Formula  Space group  System  Method  Remark  Result  experimental value
CoIn$_2$  Fddd  pressure: 2.5 GPa  HSE06  -  calculated E$_g$ 0.00 eV  -
Cd$_2$Zn$_5$Te$_7$  R3m  (0001) in-plane biaxial strain of +1%  HSE06  -  calculated E$_g$ 1.77 eV  -
ScCu$_2$Al$_3$  P6/mmm  -  PET-OMat-S (machine-learned potential)  -  elastic stiffness constant C$_{44}$ 72.00 GPa; ν (Hill average) 0.221; polycrystalline longitudinal elastic wave velocity v$_l$ 6.528 km/s; polycrystalline transverse sound velocity 3.905 km/s; elastic Debye temperature θ$_D$ 511.2 K  -
Hf$_2$ZrNi$_4$Si$_4$  Immm  +2% axial strain in the [001] direction  r2SCAN  -  density of electronic states g(E) within roughly 0.4 eV on either side of the Fermi level 0.361 states/eV per atom; total energy per atom referenced to zero strain 5.626 meV atom⁻¹; applied uniaxial stress (σ > 0 for tension) 6.077 GPa  -
MoRuCo  P6$_3$/mmc  -  LDA  doubtful: the average over energy may be far from the value at the Fermi level itself, and can even change the other way  density of electronic states g(E) within roughly 0.2 eV on either side of the Fermi level 0.661 states/eV per atom  -
Ca$_3$CuN$_2$O  P4/mmm  -  PBEsol  -  density of electronic states g(E) within roughly 0.2 eV on either side of the Fermi level 0.527 states/eV per atom; shear modulus (VRH average) 55.86 GPa; E$_{Hill}$ 141.0 GPa; elastic stiffness constant C$_{11}$ 161.1 GPa; elastic stiffness constant C$_{12}$ 63.57 GPa; elastic stiffness constant C$_{13}$ 50.44 GPa  -
Ti3Mo4  I4/mmm  -  MS-PBEl  -  density of electronic states g(E) within roughly 0.2 eV on either side of the Fermi level 1.026 states/eV per atom  -
RuRb2F6  No. 164  -  r2SCAN  -  magnetization M 0.22 μ_B/atom  -
K$_2$CdTiO$_4$  I-4  under +2.25% shear between [001] and [110]  vdW-DF-C09  doubtful: the differences between the cells may be largely numerical noise or rounding  CBM effective mass 0.69 m₀  -
Sc4BiSe3  Pmmm  -1.2% uniaxial strain along [010]  HSE06  -  volume per atom 21.6 Å^3/atom  -
Na$_2$MgI$_4$  Cmmm  -  PBEsol  -  lowest zone-centre optic mode frequency (negative when imaginary) 44.99 cm⁻¹  -
VCo$_3$  P6$_3$/mmc  -  MEAM (force field)  -  volume per atom 11.2 Å^3/atom  VCo3 (P6/mmm): volume = 11.21 Å³/atom (diffraction)
C18H16O4S2  P21/c  at 2 GPa  rVV10  -  directionally averaged hole effective mass (harmonic mean) 2.859 m₀  -
ZrFe$_6$Ge$_4$Si$_2$  P6/mmm  -  HSE06  -  calculated E$_g$ 0.00 eV  -
SnPtSSe$_3$  Cm  -  r²SCAN+D3(BJ)  -  CBM effective mass 0.46 m₀  -
VSnO4  I41md  spins up-up-down-down  optPBE-vdW  -  magnetization M 0.00 μ_B/atom  -